Calculated properties

With optB88-vdW, we obtain for ScInGaN$_3$ (No. 44) a volume of 14.3 Å³ per atom.
With GGA-PBE, we obtain for monoclinic HfO2 (P21/c) an energy relative to the fluorite structure of -89.82 meV/atom.
Calculations on VSnHfSe6 (P3m1) with GGA-PBE (remark: doubtful: it includes the strain energy of another functional's geometry) yield a formation energy of -0.72 eV per atom.
With GGA-PBE, we obtain for Sr2ZrVO6 (P4/mmm) (+4.5% biaxial strain in the (001) plane) a lattice constant a of 5.925 Å, a lattice constant c of 3.963 Å, a density of 4.935 g/cm³, a mean distance to the nearest neighbour of 2.178 Å, a shortest distance from Sr to its first shell of neighbours of 2.884 Å and a longest distance from Sr to its first shell of neighbours of 2.962 Å.
In the lab, LiGaO2 (orthorhombic, Pna21) shows a band gap of 5.6 eV. Calculations on alpha-LiGaO2 (R-3m) with PBE0@PBE yield a calculated smallest direct gap of 6.645 eV.
With GGA-PBE, we obtain for ZrSi6C4Ge3 (R3m) a volume of 14.9 Å³ per atom.
Calculations on MgZn$_2$O$_3$ (No. 8) (Cm order with 39% unlike pairs) with GGA-PBEsol yield a formation energy of -1.86 eV per atom.
With GGA-PBEsol, we obtain for zirconium disulfide (No. 14) a mean electron effective mass of 0.56 electron masses.
With PET-OMat-S (machine-learned potential), we obtain for TaNbCN (No. 25) (+2.4% biaxial strain in the (010) plane, other dimensions held) (remark: without LO-TO splitting) a highest zone-center phonon frequency of 575 cm⁻¹.
With GGA-PBE, we obtain for iron monosilicide (No. 216) a density of states within about 0.2 eV of the Fermi level of 1.595 states/eV per atom, a mean Fermi velocity of 2.045 10⁵ m/s, a spin polarisation near the Fermi level of -70.56 %, a largest spin moment on one atom of 1.304 μB and an energy relative to the P213 structure of 1227 meV/atom.
In experiments on unstrained Sn (beta-Sn, body-centred tetragonal, I41/amd), the highest zone-centre phonon is 125.1 cm⁻¹ (300 K, Raman scattering). With GFN1-xTB (tight binding), we obtain for beta-Sn (I41/amd) (-2% biaxial strain in the (001) plane) (remark: without LO-TO splitting) a highest zone-center phonon frequency of 229 cm⁻¹.
Measurements on unstrained WP2 (C2/m) find a volume of 14.60 Å³/atom (diffraction). Calculations on tungsten diphosphide (No. 12) (-3% uniaxial strain along [010]) with PET-MAD-S 1.6 (machine-learned potential) yield a volume of 14.4 Å³ per atom.
Calculations on TaSnSe$_4$ (No. 164) (-1.5% biaxial strain in the (0001) plane) with PBE+D3(BJ) yield a volume of 22.8 Å³ per atom.
Calculations on thallium bismuth sulfide (No. 166) (+1.5% biaxial strain in the (0001) plane, other dimensions held) with GGA-PBE (remark: without LO-TO splitting) yield a highest zone-center phonon frequency of 224 cm⁻¹.
Calculations on TaAsBr (P-6m2) with r²SCAN (remark: doubtful: it includes the strain energy of another functional's geometry) yield a formation energy of -0.29 eV per atom.
Calculations on MnAuNiIn (No. 216) (+2.25% shear strain between [110] and [001]) with GGA-PBEsol yield a calculated band gap of 0.00 eV.
Calculations on Ba$_2$ZrRuO$_6$ (No. 123) with SevenNet-l3i5 (machine-learned potential) yield a volume of 14.4 Å³ per atom.
With r²SCAN, we obtain for HfZrTiSiO$_8$ (No. 3) (-2% biaxial strain in the (100) plane) a longest distance from O to its first shell of neighbours of 2.355 Å and a strain normal to the (100) plane of 2.283 %.
Experiment gives CdO (Fm-3m) a bulk modulus of 148 GPa (monteponite, 298 K, isothermal, K' fixed at 4). Calculations on CdO (Fm-3m) with PBE+U yield a bulk modulus of 143 GPa.
With PET-OMat-S (machine-learned potential), we obtain for rocksalt barium selenide (+3.6% uniaxial strain along [111]) an energy relative to the unstrained cell of 6.213 meV/atom and a uniaxial stress, positive in tension of 1.547 GPa.
Calculations on LaCeNiO4 (I4mm) (-1.5% biaxial strain in the (001) plane) with GGA-PBE (remark: doubtful) yield a volume of 12.9 Å³ per atom.
Calculations on ordered In$_{0.5}$Al$_{0.5}$Sb$_{0.75}$As$_{0.25}$ (No. 160) with PBE+D3 (remark: doubtful: it includes the strain energy of another functional's geometry) yield a formation energy of -0.16 eV per atom.
Calculations on Co$_2$PtNi (No. 65) with GGA-PBEsol yield a net magnetic moment of 1.11 μB per atom.
Calculations on Pb$_2$ZrSnO$_6$ (No. 25) with GGA-PBE yield a volume of 14.9 Å³ per atom.
With GFN1-xTB (tight binding), we obtain for ordered Si$_{0.5}$Sn$_{0.5}$ (No. 166) a shear modulus (Hill average) of 21.95 GPa, a Young's modulus (Hill average) of 59.54 GPa, an elastic constant C11 of 96.91 GPa, an elastic constant C12 of 54.61 GPa, an elastic constant C13 of 51.78 GPa and an elastic constant C33 of 111.1 GPa.
With PET-OMAD-S (machine-learned potential), we obtain for Ti$_2$GaSeS$_2$ (No. 5) a volume of 16.1 Å³ per atom.
With GGA-PBE, we obtain for TaCo$_2$Al (No. 123) (remark: without LO-TO splitting) a highest zone-center phonon frequency of 334 cm⁻¹.
With r²SCAN, we obtain for ordered Ta$_{0.5}$Nb$_{0.5}$As (No. 44) a volume of 17.5 Å³ per atom.
With PBE+D3(BJ), we obtain for W3SnSe5Te3 (Pm) (-4.5% uniaxial strain along [010], other dimensions held) a density of states within about 0.4 eV of the Fermi level of 0.268 states/eV per atom, an energy relative to the unstrained cell of 22.15 meV/atom and a uniaxial stress, positive in tension of -7.003 GPa.
With r²SCAN, we obtain for Ti$_2$MoAlC$_2$ (No. 186) (-2% biaxial strain in the (11-20) plane) a strain normal to the (11-20) plane of 1.129 %.
With GGA-PBEsol, we obtain for ordered Si$_{3.5}$Ge$_{0.5}$C$_3$ (No. 8) (at 4 GPa) a volume of 11.6 Å³ per atom.
Calculations on NbW$_3$Se$_8$ (No. 25) (-2% biaxial strain in the (010) plane) with GFN1-xTB (tight binding) yield a volume of 17.9 Å³ per atom.